Simulation summary

PBEsol gives GaPd$_{2}$Zr [Fm$\bar{3}$m, cubic] (remark: without LO-TO splitting) an ω$_{max}$(Γ) of 183 cm⁻¹.
rVV10 predicts that Se (elemental selenium) [R$\bar{3}$, rhombohedral] (remark: without LO-TO splitting) has an ω$_{max}$(Γ) of 204 cm⁻¹. When Se (trigonal, P3121) is measured, the highest zone-centre phonon is 29.5 meV (A1 mode, Raman).
r²SCAN predicts that A15 AuTa$_{3}$ (remark: without LO-TO splitting) has an ω$_{max}$(Γ) of 224 cm⁻¹.
PBEsol gives K2NiF4-type dibarium stannate (+2% strain along the [110] axis, no transverse cell relaxation) (remark: without LO-TO splitting) an ω$_{max}$(Γ) of 568 cm⁻¹.
r²SCAN predicts that AlIrMnTa [F$\bar{4}$3m, cubic] (remark: without LO-TO splitting) has an ω$_{max}$(Γ) of 319 cm⁻¹.
PET-OMAD-S+D3(BJ) (machine-learned potential) gives La3LuS6 [P3m1] (remark: doubtful: it relaxed to a cell whose proportions differ from the given one's by over 8%; without LO-TO splitting) an ω$_{max}$(Γ) of 273 cm⁻¹.
optB88-vdW gives N [C2221] (remark: without LO-TO splitting) an ω$_{max}$(Γ) of 2428 cm⁻¹. As measured, N2 (Pa-3) has a highest zone-centre phonon of 2328 cm⁻¹ (Raman).
r²SCAN+D3(BJ) gives Sc2BiAsO6 [R3m] (remark: without LO-TO splitting) an ω$_{max}$(Γ) of 761 cm⁻¹.
r²SCAN gives SnCdPb$_{4}$Te$_{6}$ [P$\bar{3}$m1, trigonal] (remark: without LO-TO splitting) an ω$_{max}$(Γ) of 129 cm⁻¹.
r²SCAN predicts that C40 tungsten silicide (remark: without LO-TO splitting) has an ω$_{max}$(Γ) of 421 cm⁻¹. Experiment gives WSi2 (I4/mmm) a highest zone-centre phonon of 450 cm⁻¹ (film, Raman scattering).
SevenNet-0 (machine-learned potential) gives CdMg$_{6}$O$_{7}$ [I4/mmm, tetragonal] (remark: without LO-TO splitting) an ω$_{max}$(Γ) of 586 cm⁻¹.
PBEsol gives Al$_{3}$WTi$_{2}$ [Cmmm, orthorhombic] (remark: without LO-TO splitting) an ω$_{max}$(Γ) of 339 cm⁻¹.
MACE-MPA-0 (machine-learned potential) gives BiBa$_{2}$KO [P4/mmm, tetragonal] (remark: without LO-TO splitting) an ω$_{max}$(Γ) of 223 cm⁻¹.
LDA gives AlZn$_{3}$ [P$\bar{6}$m2, hexagonal] (remark: without LO-TO splitting) an ω$_{max}$(Γ) of 191 cm⁻¹.
WC predicts that KMg$_{4}$SbBi$_{2}$ [P4/mmm, tetragonal] (+2.4% strain along the [001] axis, no transverse cell relaxation) (remark: without LO-TO splitting) has an ω$_{max}$(Γ) of 260 cm⁻¹.
r²SCAN gives ordered Ba$_{0.75}$Sr$_{0.25}$GaSi [P$\bar{6}$m2, hexagonal] (uniaxial [0001] strain of -0.75%) (remark: without LO-TO splitting) an ω$_{max}$(Γ) of 354 cm⁻¹.